Q: What does hybrid DFT (HSE06) give for BiFeO3 (bismuth iron oxide) in No. 9?
A: The site magnetic moment (max.) is 3.79 μ_B, the saturation magnetization is 0.00 T and the ferromagnetic stabilization energy relative to the lowest competing magnetic order is -137 meV per magnetic atom.
Measurements on BiFeO3 (R3c) find a saturation magnetisation of 0.03213 T (298 K, weak ferromagnetism of thin film, fields up to 10 kOe, VSM). Measurements on BiFeO3 (rhombohedrally distorted perovskite, R3c) find an ordered moment of 4.11 μB (single crystal, for Fe).

Task: estimate the hybrid DFT (HSE06) result for CeHfSbO6 in No. 163 (remark: the magnetic order is undecided).
Answer: site magnetic moment (max.) 0.95 μ_B, saturation magnetization 0.09 T and ferromagnetic stabilization energy relative to the lowest competing magnetic order 0.0 meV per magnetic atom

Task: estimate the DFT (r2SCAN) result for TiFeSb (titanium iron antimonide) in No. 216.
Answer: site magnetic moment (max.) 2.04 μ_B, saturation magnetization 0.21 T and Fermi-level spin polarization magnitude 84 %

Task: estimate the r²SCAN+U result for perovskite MnVO3.
Answer: site magnetic moment (max.) 4.14 μ_B, saturation magnetization 0.00 T and ferromagnetic stabilization energy relative to the lowest competing magnetic order -10 meV per magnetic atom

Task: estimate the DFT (r2SCAN) result for Np3O8 (neptunium oxide) in No. 6.
Answer: site magnetic moment (max.) 1.85 μ_B, saturation magnetization 0.00 T and ferromagnetic stabilization energy relative to the lowest competing magnetic order -17 meV per magnetic atom

Q: What does DFT (r2SCAN) give for Sr4IrO6 (strontium iridium oxide) in No. 167 (remark: the magnetic order is undecided)?
A: The site magnetic moment (max.) is 0.47 μ_B, the saturation magnetization is 0.07 T and the ferromagnetic stabilization energy relative to the lowest competing magnetic order is 0.0 meV per magnetic atom.

Task: estimate the r²SCAN+rVV10 result for HfTaAs2 (hafnium tantalum arsenide) in No. 187 (remark: the magnetic order is undecided).
Answer: site magnetic moment (max.) 0.21 μ_B, saturation magnetization 0.10 T, Fermi-level spin polarization magnitude 53 % and ferromagnetic stabilization energy relative to the lowest competing magnetic order 0.0 meV per magnetic atom

Task: estimate the DFT-PBEsol result for Lu5YN4 (lutetium yttrium nitride) in No. 166 (remark: the magnetic order is undecided).
Answer: site magnetic moment (max.) 0.33 μ_B, saturation magnetization 0.06 T, Fermi-level spin polarization magnitude 5 % and ferromagnetic stabilization energy relative to the lowest competing magnetic order 0.0 meV per magnetic atom

Task: estimate the r²SCAN+U result for HfTi5O6 in P-6.
Answer: site magnetic moment (max.) 0.70 μ_B, saturation magnetization 0.01 T, Fermi-level spin polarization magnitude 14 % and ferromagnetic stabilization energy relative to the lowest competing magnetic order -34 meV per magnetic atom

Task: estimate the r²SCAN+U+rVV10 result for K5MnZrNbO5F6 in P-421m.
Answer: site magnetic moment (max.) 4.18 μ_B, saturation magnetization 0.00 T and ferromagnetic stabilization energy relative to the lowest competing magnetic order -25 meV per magnetic atom

Q: What does DFT (r2SCAN) give for C15 PuCo2 in No. 227?
A: The site magnetic moment (max.) is 5.07 μ_B, the saturation magnetization is 0.77 T and the Fermi-level spin polarization magnitude is 92 %.

Task: estimate the DFT (r2SCAN) result for Co2Pt3 in I4/mmm.
Answer: site magnetic moment (max.) 2.24 μ_B, saturation magnetization 0.89 T, Fermi-level spin polarization magnitude 53 % and ferromagnetic stabilization energy relative to the lowest competing magnetic order 15 meV per magnetic atom

Q: What does r²SCAN+U give for Mo2O3 in Pbcn?
A: The site magnetic moment (max.) is 1.69 μ_B, the saturation magnetization is 0.00 T and the ferromagnetic stabilization energy relative to the lowest competing magnetic order is -155 meV per magnetic atom.

Task: estimate the r²SCAN+U result for Ni2O3 in R-3c.
Answer: site magnetic moment (max.) 1.17 μ_B, saturation magnetization 0.51 T, Fermi-level spin polarization magnitude 100 % and ferromagnetic stabilization energy relative to the lowest competing magnetic order 36 meV per magnetic atom

Task: estimate the DFT (r2SCAN) result for GdTaO3 (gadolinium tantalum oxide) in No. 4.
Answer: site magnetic moment (max.) 6.84 μ_B, saturation magnetization 0.00 T and ferromagnetic stabilization energy relative to the lowest competing magnetic order -4 meV per magnetic atom

Q: What does r²SCAN+U give for Cs6MnO4 (cesium manganese oxide) in No. 186?
A: The site magnetic moment (max.) is 3.97 μ_B, the saturation magnetization is 0.00 T and the ferromagnetic stabilization energy relative to the lowest competing magnetic order is -1 meV per magnetic atom.